Calculated properties

Crystal & Space group & Case & Functional & Remark & Result & lab value \\
\hline
Li$_{4}$SeS & P4/mmm, #123 & - & DFT (PBEsol) & - & cell volume per atom 16.3 Å³ per atom & - \\
CdPdF6 & R-3 & - & DFT (PBE) & - & calculated VBM–CBM gap 1.69 eV & - \\
antifluorite dimagnesium germanide & Fm$\bar{3}$m, #225 & - & DFT (PBEsol) & - & cell volume per atom 21.4 Å³ per atom & - \\
lithium calcium orthosilicate & I$\bar{4}$2m, #121 & - & HSE06@PBE & - & calculated smallest direct gap 7.724 eV & - \\
aluminium & Fm$\bar{3}$m, #225 & - & PET-OMAD-S (machine-learned potential) & - & cell volume per atom 16.2 Å³ per atom & volume 16.41 Å³/atom (diffraction) \\
In2PN & R3m & - & DFT (PBEsol) & without LO-TO splitting & highest-frequency Γ mode without LO–TO splitting 485 cm⁻¹ & - \\
full-Heusler LiRhGa$_{2}$ & - & - & DFT (LDA) & - & D(E) averaged from about 0.2 eV below to about 0.2 eV above E$_{F}$ 0.367 states/eV per atom; avg. Fermi velocity v$_{F}$ 8.468 10⁵ m/s & - \\
antifluorite Na2Se & Fm-3m & +3% biaxial strain in the (001) plane & DFT (PBEsol) & - & cell volume per atom 27.1 Å³ per atom & unstrained Na2Se (Fm-3m): volume 26.31 Å³/atom (diffraction) \\